compound  symmetry  case  method  remark  result  lab value
Hf3B2  P4/mbm  -  DFT-PBEsol  -  energy of formation -0.49 eV per atom  -
SnC2Si13  P-42m  -  DFT-HSE06  doubtful: it includes the strain energy of another functional's geometry  energy of formation 0.26 eV per atom  -
SrCuPb  P63/mmc  -  MS0  doubtful: it relaxed to a cell whose proportions differ from the given one's by over 8%  density of states within about 0.2 eV of the Fermi level 0.879 states/eV per atom  -
W3Mo2  Fmmm  +1.5% uniaxial strain along [001]  DFT-r2SCAN  -  lattice constant a 3.154 Å; lattice constant b 4.465 Å; lattice constant c 22.67 Å; density 15.47 g/cm³; mean distance to the nearest neighbour 2.733 Å; shortest distance from W to its first shell of neighbours 2.733 Å  -
Mn6ZnSnN2  P4/mmm  +3% uniaxial strain along [100]  PET-OMat-S (machine-learned potential)  -  volume 11.8 Å³ per atom  -
C18H12N4  P-1  at 1.5 GPa  HISS  -  mean electron mass 1.06 electron masses  -
YAuZn4  F-43m  -  WC  -  energy of formation -0.27 eV per atom  -
Cd2Al3  P-3m1  -  PET-OMAD-S (machine-learned potential)  without LO-TO splitting  top optical phonon 227 cm⁻¹  -
VCo2  Immm  -  DFT-PBEsol  -  volume 10.9 Å³ per atom  -
Cu2BiSbS2Cl4  Amm2  -  DFT-r2SCAN  -  theoretical smallest direct gap 0.661 eV  -
TiCo  Pm-3m  -1.2% uniaxial strain along [111]  DFT-HSE06  -  density of states within about 0.2 eV of the Fermi level 0.298 states/eV per atom; spin polarisation near the Fermi level 59.07 %; largest spin moment on one atom 1.591 μB  -
CdBe2HgS4  I-42m  -  PET-OMat-S (machine-learned potential)  -  volume 19.7 Å³ per atom  -
Ga4Al3InAs6Sb2  Cm  +2.4% uniaxial strain along [100]  SCAN+rVV10  -  theoretical smallest direct gap 0.401 eV  -
Mn5Au  P-62m  -  OFR2  doubtful  energy of formation 0.33 eV per atom  -
CaEuFe4Si4  Cmmm  -2% biaxial strain in the (010) plane  DFT-HSE06  -  net moment 1.82 μB per atom  -
NaC9H7O7  P-1  -  DFT-r2SCAN  -  lattice constant c 10.56 Å; density 1.731 g/cm³; mean distance to the nearest neighbour 1.195 Å; shortest distance from O to its first shell of neighbours 0.972 Å  a = 7.053, b = 7.124, c = 10.566 Å (single crystal, 296 K, single-crystal X-ray diffraction, on the paper's own axes)
Mo5CuAl4  P4/mmm  on the lattice of Ti5CuAl4  DFT-r2SCAN  -  density of states within about 0.2 eV of the Fermi level 0.718 states/eV per atom  -
Zn3STe2  C222  -0.75% biaxial strain in the (001) plane  HSEsol  -  theoretical smallest direct gap 1.135 eV  -
RhTeCl  C2/m  -  rev-vdW-DF2  -  theoretical band gap 0.57 eV  band gap 0.7 eV (295 K, transmission EELS excitation onset)
VSn2S4Se2  C2/m  -  rVV10  -  density 4.576 g/cm³; mean distance to the nearest neighbour 2.535 Å; lattice constant a 13.40 Å; lattice constant b 3.637 Å; lattice constant c 8.733 Å; β of the conventional cell 101.7 °  -
Mg3Hg2STe4  R3m  +3% uniaxial strain along [1-100]  PET-OMat-S (machine-learned potential)  -  volume 33.4 Å³ per atom  -
Pd3SeS5  R3  +2% biaxial strain in the (0001) plane  HSE06+D3(BJ)  -  density of states within about 0.2 eV of the Fermi level 0.218 states/eV per atom  -
Pb5CdSn2Se8  Cm  -  DFT-PBEsol  -  volume 27.0 Å³ per atom  -
Nb3C2  Cmcm  -  DFT-r2SCAN  -  density of states within about 0.2 eV of the Fermi level 0.381 states/eV per atom  -
Cr3Ti4  I4/mmm  -  PET-OMat-S (machine-learned potential)  -  volume 14.6 Å³ per atom  -
La4GaSnGe4  P4/m  -  SCAN  -  theoretical band gap 0.00 eV  -
Pb4Nb2O9  P63/m  -  TASK  -  theoretical smallest direct gap 3.815 eV  -
C6HF2N3O6  C2  -  HSE06+D3  -  theoretical band gap 4.25 eV  -
Hf2Mo2TiO10  R3m  -  TPSS  -  largest spin moment on one atom 1.777 μB  -
Ba8InN4  R-3m  on the lattice of Sr8InN4  BLYP  doubtful: the average over energy may be far from the value at the Fermi level itself, and can even change the other way  density of states within about 0.4 eV of the Fermi level 0.534 states/eV per atom  -
Cu3SbSe4  I-42m  -  OFR2  -  density of states within about 0.2 eV of the Fermi level 0.323 states/eV per atom  -
Ce2MnIr4As3  P-4m2  -  DFT-PBEsol  not the ground state  bulk modulus 180 GPa  -